rhombohedral KLaTl2I6 in R3, No. 146 by HSE06 -> calculated band gap 3.90 eV
tetragonal Ag2CdTiTe4 in I-42m, No. 121 by HSE06 -> calculated smallest direct gap 1.513 eV, hole mass (harmonic mean over directions) 0.654 m_e
rhombohedral Ba2CuSi in R3m, No. 160 by PBEsol -> resistivity at 300 K 70.0 μΩ cm
tetragonal FeCo2AlC in P4/mmm, No. 123, biaxial ε_∥ = +1%, (100) plane by WC -> density of states within about 0.2 eV of the Fermi level 0.737 states/eV per atom, spin polarisation near the Fermi level -38.02 %, largest spin moment on one atom 0.691 μB
orthorhombic SrLi2SiTe4 in I222, No. 23 by r²SCAN -> hole mass (harmonic mean over directions) 0.481 m_e
RbK2NaCl4 in P2/m by HSE12s -> calculated band gap 6.30 eV
orthorhombic ordered HfPTe0.5Se0.5 in Imm2, No. 44 by r²SCAN -> volume 20.0 Å³ per atom
YNiHgSn2 in I-4m2 by PBEsol -> lowest optical phonon at the zone centre (negative if imaginary) -42.69 cm⁻¹
triclinic ordered Al0.25In0.75P0.5As0.25Sb0.25 in P1, No. 1 by r²SCAN -> volume 27.0 Å³ per atom
cubic PbWO3 in Pm-3m, No. 221 by HSE06 -> formation energy -1.37 eV per atom
tetragonal Ag2Bi2O2SSe in P4mm, No. 99 by HISS+SOC -> calculated band gap 1.21 eV
ZnCd4S2Se3 in R3m, +2% biaxial strain in the (0001) plane, other dimensions held by DD-r2SCANH -> calculated band gap 1.89 eV
triclinic LiAgHgSiSe3Te in P1, No. 1 by r²SCAN -> formation energy -0.52 eV per atom
hexagonal SrPdAg4 in P-6m2, No. 187 by SCAN+rVV10 -> volume 20.3 Å³ per atom
hexagonal Ag5Sn in P-62m, No. 189 by r²SCAN -> lowest optical phonon at the zone centre (negative if imaginary) 61.27 cm⁻¹
AlB2-type scandium diboride by HSE06 -> volume 10.0 Å³ per atom [observed: volume 10.08 Å³/atom (diffraction)]